compound	space group	system	method	remark	ΔEf [eV atom⁻¹]	experimental value
Cs₂CaV₄O₁₂	No. 123	-	TPSS	-	-2.44	-
Mg₂GeO₂Te₂	No. 8	-	PBE+D3(BJ)	doubtful: it includes the strain energy of another functional's geometry	-1.18	-
TiP	No. 194	-	TPSS	doubtful: it includes the strain energy of another functional's geometry	-1.24	formation enthalpy = -283 kJ/mol (hexagonal, 298 K)
Cd₅SnS₂Se₄	No. 156	-	DFT-PBE	doubtful: it includes the strain energy of another functional's geometry	-0.54	-
Sr₂HfRuO₆	No. 12	-	DFT-r2SCAN	doubtful: it includes the strain energy of another functional's geometry	-2.91	-
AuCu₂Sn	No. 59	-	DFT-PBEsol	-	-0.06	-
LiCu₃Ru₂S₆	No. 12	-	rev-vdW-DF2	-	-0.38	-
HfV4N5	I4/m	-	LAK	-	-1.27	-
β-Si₃N₄	-	-	PET-MAD-S 1.6 (machine-learned potential)	-	-1.31	formation enthalpy = -828 kJ/mol (powder, 298.15 K, fluorine combustion calorimetry)
W₂Mo₂SeTe₇	No. 6	-	rev-vdW-DF2	-	-0.21	-
inverse perovskite Ba₃PbO	-	-	DFT-r2SCAN	-	-1.63	-
Mg8Se2Te3S3	Pm	-	DFT-PBE	-	-1.14	-
SrTaP₂Br	No. 46	-	DFT-PBE	doubtful: it includes the strain energy of another functional's geometry	-0.85	-
TaVCN	No. 25	-	DFT-PBE	-	-0.63	-
ZrSnSe4	-	sheet	DFT-r2SCAN	doubtful: it includes the strain energy of another functional's geometry	-0.92	-
CsSnI2Br	Imma	Imma order	DFT-r2SCAN	doubtful: it includes the strain energy of another functional's geometry	-1.28	-